trigonal InGa3TeSe3 [P3m1, no. 156] by PBE+D3(BJ) (remark: doubtful) → G_VRH 14.09 GPa, isotropic Young's modulus in the Voigt–Reuss–Hill (VRH) scheme 36.39 GPa, elastic stiffness constant C11 67.05 GPa, elastic stiffness constant C12 32.79 GPa, elastic stiffness constant C13 12.38 GPa, elastic stiffness constant C33 35.38 GPa
Pb2BiNbO6 [Pmm2], at 4 GPa by rev-vdW-DF2 → electron effective mass 0.48 m_0
tetragonal Ta4BC [I422, no. 97], +4.5% shear deformation between [001] and [100] by r2SCAN → electronic density of states near the Fermi level (within about 0.2 eV) 0.452 states/eV per atom, energy relative to the unstrained structure 13.60 meV/atom, shearing stress 7.412 GPa
orthorhombic HfWO5 [Pmn21, no. 31] by PBEsol → calculated smallest valence-to-conduction band gap at the same k-point 0.775 eV
monoclinic Sc2GeSiO7 [Cm, no. 8] by SevenNet-l3i5 (machine-learned potential) (remark: without LO-TO splitting) → highest optical phonon frequency at Γ 1038 1/cm
LuOBiS2 [P4/nmm] by r²SCAN+D3(BJ) → elastic stiffness constant C44 11.57 GPa, Poisson's ratio (Hill) 0.315
HfSeTe [P3m1], -1.5% uniaxial strain along [1-100] by PBE+D3(BJ) → electronic density of states near the Fermi level (within about 0.2 eV) 0.235 states/eV per atom, mean Fermi speed 4.445 10⁵ m/s, energy relative to the unstrained structure 1.571 meV/atom, uniaxial tensile stress (negative in compression) -1.187 GPa
trigonal HfSeS [P3m1, no. 156] by r²SCAN+D3(BJ) → electron effective mass 0.58 m_0
trigonal TiW2AlCo8 [P3m1, no. 156] by EAM (force field) → lowest zone-center optical phonon frequency (negative if imaginary) 47.27 1/cm
trigonal W3MoS6Se2 [P3m1, no. 156], uniaxial strain ε = -1.5% along [11-20] by GFN1-xTB (tight binding) → hole effective mass mh* harmonically averaged over directions 0.757 m_0, energy relative to the unstrained structure 2.309 meV/atom, uniaxial tensile stress (negative in compression) -2.875 GPa
hexagonal HfPtGe [P-62m, no. 189], at a pressure of 2 GPa by AM05 → calculated band-gap energy 0.0 eV
α-stannous oxide by LDA → cell volume per atom 17 Å3/atom; vs experimental value: volume 18.13 Å³/atom (296 K, diffraction)
tetragonal HfGeSi2O8 [I-4m2, no. 119], +1% (110) biaxial strain by PBEsol → a-axis lattice constant 6.356 Å, unit cell dimension c 6.054 Å, ρ 5.912 g cm⁻³, average nearest-neighbor distance ⟨dNN⟩ 1.703 Å, shortest O nearest-neighbour distance 1.624 Å, longest O bond length in the first coordination shell 1.657 Å
CuRh2Se4 [Fd-3m], -0.8% biaxial strain in the (001) plane by r2SCAN → electronic density of states near the Fermi level (within about 0.4 eV) 0.444 states/eV per atom, energy relative to the unstrained structure 1.198 meV/atom, half-trace of the in-plane stress tensor (compression negative) -1.154 GPa
delta-MoN [P63mc], -3% uniaxial strain along [0001] by PBEsol → cell volume per atom 10 Å3/atom; vs experimental value: unstrained MoN (P63mc): volume 10.01 Å³/atom (diffraction)
trigonal InGa2Sb3 [P3m1, no. 156] by r2SCAN → cell volume per atom 31 Å3/atom
Hg2In2O5, freestanding sheet by PBEsol → CBM depth below vacuum 7.4 eV
trigonal ordered Na0.75Li0.25S [P-3m1, no. 164] by PBE (remark: doubtful: it includes the strain energy of another functional's geometry) → formation energy -0.8 eV per atom
hexagonal LiAgC12 [P6/mmm, no. 191], at the lattice parameters of LiZnC12 by r2SCAN (remark: doubtful: it relaxed to a cell whose proportions differ from the given one's by over 8%) → calculated band-gap energy 0.0 eV
monoclinic ScYSi2O7 [C2, no. 5] by PBE → calculated smallest valence-to-conduction band gap at the same k-point 4.947 eV
C54 titanium disilicide [Fddd, no. 70], uniaxial strain ε = +0.75% along [010] by PBE → calculated band-gap energy 0.0 eV; vs experimental value: unstrained TiSi2 (Fddd): band gap 0 eV (a metal, no gap)
Ge2Y2Te5 [P-3m1] by rVV10 → electron effective mass 0.18 m_0
Cr10FeSb6 [P-31m] by PBE → max. atomic spin moment ms 3.150 μB
rhombohedral Y2Sc5N7 [R-3m, no. 166], -2.25% equibiaxial strain in (0001), other strain components zero by r2SCAN → average nearest-neighbor distance ⟨dNN⟩ 2.264 Å, shortest N nearest-neighbour distance 2.249 Å, longest N bond length in the first coordination shell 2.349 Å